DFT results

GeBiSb3S7 in #156 / rVV10 / V/N 25 Å³/atom
indium in #141 / GGA-PBE / V/N 29 Å³/atom; vs observed: In (I4/mmm): volume 25.49 Å³/atom (diffraction)
NaCl-type barium telluride / DFT-LDA / V/N 41 Å³/atom; vs observed: volume 42.62 Å³/atom (diffraction)
CdZnS2 (cadmium zinc sulfide) in #156, (0001) biaxial strain, ε = -1.5% / Stillinger-Weber (force field) / V/N 22 Å³/atom